[r2SCAN meta-GGA] Zr3RuLiZn in I4/mmm, no. 139: B_0 = 111 GPa
[DFT (PBEsol)] CrZrCN in R3m, no. 160 (remark: not the ground state): B_0 = 235 GPa
[r2SCAN meta-GGA] GaBSi4P2 in I-4, no. 82: B_0 = 103 GPa
[PET-OMat-S (machine-learned potential)] Sc12SbAsSe10 in C2/m: B_0 = 76 GPa
[DFT (PBEsol)] Zr3NbBi in C2/m, no. 12: B_0 = 106 GPa
[MACE-MPA-0 (machine-learned potential)] BeSb2 in C2/c, no. 15: B_0 = 57 GPa
[PET-MAD-S 1.6 (machine-learned potential)] In2Al2GaP3S3 in Pmm2, no. 25: B_0 = 49 GPa
[MACE-MPA-0 (machine-learned potential)] VSnS4 in Imma, no. 74: B_0 = 41 GPa
[HSE06 hybrid DFT] Ra4TeSH4 in Cmmm, no. 65: B_0 = 31 GPa
[rev-vdW-DF2] RhSeI in P2_1/m, no. 11: B_0 = 31 GPa
[WC] Rb2AgCoCl6 in P-3m1: B_0 = 13 GPa
[PET-MAD-S 1.6 (machine-learned potential)] Sc5SiSe4 in I4/m, no. 87: B_0 = 79 GPa
[DFT (PBEsol)] Ca3Pt2Au in Cmmm: B_0 = 72 GPa
[DFT (PBEsol)] FrAgS in Cmcm, no. 63: B_0 = 10 GPa
[HSE06 hybrid DFT] Sc3ZnC in Cmcm, no. 63: B_0 = 80 GPa
[DFT (PBEsol)] BeZn2TeSe2 in Cm, no. 8: B_0 = 63 GPa
[SevenNet-l3i5 (machine-learned potential)] BeCd2O3 in Cmc2_1, no. 36: B_0 = 123 GPa
[r2SCAN meta-GGA] Pt4SeS3 in Pm-3m, no. 221: B_0 = 161 GPa
[r2SCAN meta-GGA] Zr6MnSn2 in P-62m, no. 189: B_0 = 111 GPa
[r2SCAN+D3(BJ)] InTe (indium monotelluride) in C2/m, no. 12: B_0 = 22 GPa [expt.: InTe (I4/mcm): bulk modulus = 28.7 GPa (high-pressure diffraction)]
[MACE-MPA-0 (machine-learned potential)] V3InO6 in R3, no. 146: B_0 = 186 GPa
[PET-OMAD-S (machine-learned potential)] HfPd4Al3 in R-3m, no. 166: B_0 = 156 GPa
[r2SCAN meta-GGA] Ta4Cu3 in P6/mmm: B_0 = 200 GPa
[PET-MAD-S 1.6 (machine-learned potential)] Sc5CuS8 in F-43m, no. 216: B_0 = 75 GPa
[PET-OMAD-S (machine-learned potential)] CaLa2Pd2 in P4/mbm, no. 127: B_0 = 56 GPa
[HSE06 hybrid DFT] Au2Ag7 in P-31m: B_0 = 100 GPa
[DFT (PBEsol)] TiPt2 in Immm, no. 71: B_0 = 244 GPa
[EAM (force field)] Ti5Cu2Ni in I4/mmm, no. 139: B_0 = 111 GPa
[PET-OMat-S (machine-learned potential)] Sc4ZrRh5 in P4/mmm, no. 123: B_0 = 137 GPa
[PET-OMAD-S (machine-learned potential)] Sc4BiSbS2 in C2/c, no. 15: B_0 = 73 GPa
[PET-OMat-S (machine-learned potential)] Y4Ni3Ga in Pmm2, no. 25: B_0 = 71 GPa
[SevenNet-l3i5 (machine-learned potential)] V5Cr3 in P4/mmm, no. 123: B_0 = 232 GPa